Calculated properties

CSi7 (Pm) by DFT-PBEsol -> DOS within ~0.2 eV of E_F 0.089 states/eV per atom
TiMo (Cmmm) by DFT (LDA) -> DOS within ~0.2 eV of E_F 1.043 states/eV per atom, average v_F 5.010 10⁵ m/s, G_VRH 53.72 GPa, VRH-averaged elastic modulus E 148.2 GPa
SrCu2As2 (strontium copper arsenide) (No. 164) by DFT (LDA) -> DOS within ~0.2 eV of E_F 0.683 states/eV per atom
LaVO2S (P4/mmm), at 8 GPa by DFT-PBEsol -> DOS within ~0.2 eV of E_F 0.576 states/eV per atom, spin polarisation of the electronic states near the Fermi level 14.01 %
Sr2CeWS6 (strontium cerium tungsten sulfide) (No. 123) by DFT-PBE -> DOS within ~0.2 eV of E_F 0.502 states/eV per atom
In2Bi intermetallic (No. 191) by DFT-PBE (remark: doubtful) -> DOS within ~0.2 eV of E_F 0.430 states/eV per atom
Hf2ZrMoN4 (hafnium zirconium molybdenum nitride) (No. 99), under 6 GPa by DFT-PBEsol -> DOS within ~0.2 eV of E_F 0.440 states/eV per atom
FePtPd6 intermetallic (No. 123) by RPBE -> DOS within ~0.2 eV of E_F 1.123 states/eV per atom, spin polarisation of the electronic states near the Fermi level -26.85 %, largest atomic spin magnetic moment 3.288 μB
tetragonal perovskite RuSrO3 (No. 140), +3.6% uniaxial strain parallel to [100] by WC -> DOS within ~0.2 eV of E_F 0.607 states/eV per atom, spin polarisation of the electronic states near the Fermi level -18.38 %, largest atomic spin magnetic moment 0.982 μB [observed: unstrained RuSrO3 (Pnma): ordered moment = 1.4 μB (for Ru, neutron powder diffraction)]
Au5Sn intermetallic (No. 155), ε_biax = +1.5% in the (0001) plane, all other strains zero by DFT-PBE -> DOS within ~0.2 eV of E_F 0.295 states/eV per atom
TaVC2 (tantalum vanadium carbide) (No. 123) by DFT-r2SCAN -> DOS within ~0.2 eV of E_F 0.490 states/eV per atom, average v_F 5.357 10⁵ m/s, G_VRH 222.2 GPa, VRH-averaged elastic modulus E 542.2 GPa, C11 612.5 GPa, C12 211.6 GPa
B2 NiGa (Pm-3m) by DFT-PBEsol -> DOS within ~0.2 eV of E_F 0.435 states/eV per atom, average v_F 6.902 10⁵ m/s
Pd2Ni2GeSi3 (Pm), +0.75% biaxial strain in the (010) plane by DFT (LDA) -> DOS within ~0.2 eV of E_F 0.258 states/eV per atom, strain energy E_s 0.973 meV per atom, average in-plane stress (tensile positive) 1.229 GPa
MoWP2Br2 (No. 187), under 1 GPa by r2SCAN+rVV10 -> DOS within ~0.2 eV of E_F 0.971 states/eV per atom
monoclinic TaTe2 (No. 12), -3% uniaxial strain parallel to [100] by DFT-PBE -> DOS within ~0.2 eV of E_F 0.352 states/eV per atom
rock-salt TiN, +1.5% uniaxial strain parallel to [111] by DFT-r2SCAN -> DOS within ~0.2 eV of E_F 0.414 states/eV per atom, average v_F 7.166 10⁵ m/s, strain energy E_s 2.921 meV per atom, uniaxial stress (tension positive) 6.721 GPa
Ti2CO (No. 166) by DFT (LDA) -> DOS within ~0.2 eV of E_F 0.437 states/eV per atom, average v_F 4.482 10⁵ m/s
RhCo2Ni intermetallic (No. 25), +2.4% uniaxial strain parallel to [010] by DFT-PBEsol -> DOS within ~0.2 eV of E_F 1.058 states/eV per atom, spin polarisation of the electronic states near the Fermi level -44.19 %, largest atomic spin magnetic moment 1.906 μB
SrTi2ZrO6 (strontium titanium zirconium oxide) (No. 123), under 8 GPa by DFT-PBEsol -> DOS within ~0.2 eV of E_F 0.455 states/eV per atom
CsCl-type MoTa, +1% (111) biaxial strain by DFT-PBE -> DOS within ~0.2 eV of E_F 0.643 states/eV per atom, average v_F 7.379 10⁵ m/s, strain energy E_s 2.805 meV per atom, average in-plane stress (tensile positive) 2.862 GPa
CsCl-type PtMn by DFT (LDA) (remark: not the ground state; doubtful) -> DOS within ~0.2 eV of E_F 0.915 states/eV per atom, average v_F 3.662 10⁵ m/s, spin polarisation of the electronic states near the Fermi level -38.43 %
face-centered cubic Ti by DFT (LDA) -> DOS within ~0.2 eV of E_F 1.659 states/eV per atom, average v_F 3.610 10⁵ m/s
PdCuSn8 intermetallic (No. 21), +2.4% uniaxial strain parallel to [100] by DFT-PBE -> DOS within ~0.2 eV of E_F 0.425 states/eV per atom, uniaxial stress (tension positive) 0.989 GPa
Al2Cu (P-3m1), +1% uniaxial strain along [1-100] by revPBE -> DOS within ~0.2 eV of E_F 0.249 states/eV per atom, average v_F 10.33 10⁵ m/s, strain energy E_s 0.480 meV per atom, uniaxial stress (tension positive) 1.177 GPa